| crystal | space group | case | measured | method | remark | result |
|---|---|---|---|---|---|---|
| AlB2-type HfB2 | P6/mmm | +1% uniaxial strain along [1-100] | - | r²SCAN | without LO-TO splitting | highest-frequency Γ mode without LO–TO splitting 811 cm⁻¹ |
| strontium calcium zinc arsenide SrCaZnAs2 | Cmc21, No. 36 | +1.6% biaxial strain in the (100) plane | - | GGA-PBEsol | without LO-TO splitting | highest-frequency Γ mode without LO–TO splitting 248 cm⁻¹ |
| SrAu2MgSn | I-4m2 | - | - | HSE06 | - | calculated E_g 0.00 eV |
| SnCdZnO3 | P-3m1 | - | - | HSE06 | - | average volume per atom 12.9 Å^3/atom |
| Sc4GeO8 | C2/m, No. 12 | - | - | rigid-ion Morse (force field) | - | Θ_D (elastic) 556.3 K |
| TaAu3 | P4/mmm | - | - | r2SCAN+rVV10 | - | ΔE_f -0.08 eV atom⁻¹ |
| Zr-Ag-Zn compound Zr4AgZn | P4/mmm, No. 123 | - | - | MACE-MPA-0 (machine-learned potential) | without LO-TO splitting | highest-frequency Γ mode without LO–TO splitting 187 cm⁻¹ |
| Li2ZrF6 | P-31m | - | - | LDA | - | calculated E_g 6.74 eV |
| magnesium silver antimonide Mg2AgSb | Fm-3m, No. 225 | - | - | LDA | without LO-TO splitting | highest-frequency Γ mode without LO–TO splitting 201 cm⁻¹ |
| SrPtTeO6 | P312, No. 149 | -1.5% biaxial strain in the (0001) plane | - | HSE06 | - | calculated direct gap E_g,dir 4.306 eV |
| ordered Ga0.6Al0.4As0.2Sb0.8 | R3m, No. 160 | -1.6% uniaxial strain along [0001] | - | GGA-PBEsol | - | density of electronic states g(E) within roughly 0.2 eV on either side of the Fermi level 0.048 states/eV per atom; energy difference ΔE with respect to the unstrained lattice 2.144 meV per atom; applied uniaxial stress (σ > 0 for tension) -1.541 GPa |
| copper palladium arsenide CuPdAs | P4/nmm, No. 129 | on the lattice of RhPdAs | - | GGA-PBEsol | - | calculated E_g 0.00 eV |
| MoNb2N3 | P63/mmc | - | - | r²SCAN | - | average volume per atom 10.4 Å^3/atom |
| Hf-Zn-Cu compound Hf4ZnCu | P4/mmm, No. 123 | - | - | HSE06 | - | average volume per atom 19.5 Å^3/atom |
| KZn2BO3Cl2 | R32, No. 155 | - | optical gap 6.39 eV (UV absorption) | HSE06 | - | calculated E_g 5.52 eV |
| gallium aluminum antimonide GaAl2Sb3 | I-4m2, No. 119 | at 1.5 GPa | - | sX-LDA | - | calculated direct gap E_g,dir 1.232 eV |
| ordered Hg0.25Zn0.75S0.25Te0.75 | Amm2, No. 38 | - | - | vdW-DF2 | - | ΔE_f -0.43 eV atom⁻¹ |
| Al-Rh-Ni-Zn compound AlRhNiZn | Imm2, No. 44 | - | - | HISS | - | calculated E_g 0.00 eV |
| BeAg2PbS4 | I-4 | - | - | r²SCAN | - | mass density 5.303 g/cm³; mean nearest-neighbour distance 2.277 Å; cell parameter a 5.753 Å; lattice parameter c 10.60 Å; mean distance between the lead site and the 4 closest atoms 2.546 Å |
| Ta-Ir compound TaIr | I41/amd, No. 141 | - | - | PET-OMAD-S (machine-learned potential) | without LO-TO splitting | highest-frequency Γ mode without LO–TO splitting 195 cm⁻¹ |
| Sb3AlNAs3 | Cm, No. 8 | - | - | GGA-PBEsol | - | lowest zone-center optical phonon frequency (negative if imaginary) 27.64 cm⁻¹ |
| ordered BeSn0.5Ge0.5P2 | I-4, No. 82 | -0.5% biaxial strain in the (001) plane | - | r²SCAN | - | lowest zone-center optical phonon frequency (negative if imaginary) 121.5 cm⁻¹ |
| Hf-In-Ga compound HfIn2Ga | I-4m2, No. 119 | - | - | PET-OMat-S (machine-learned potential) | - | K_0 75 GPa |
| ordered BeSn0.5Si0.5P2 | I-4, No. 82 | - | - | r²SCAN | - | average volume per atom 18.2 Å^3/atom |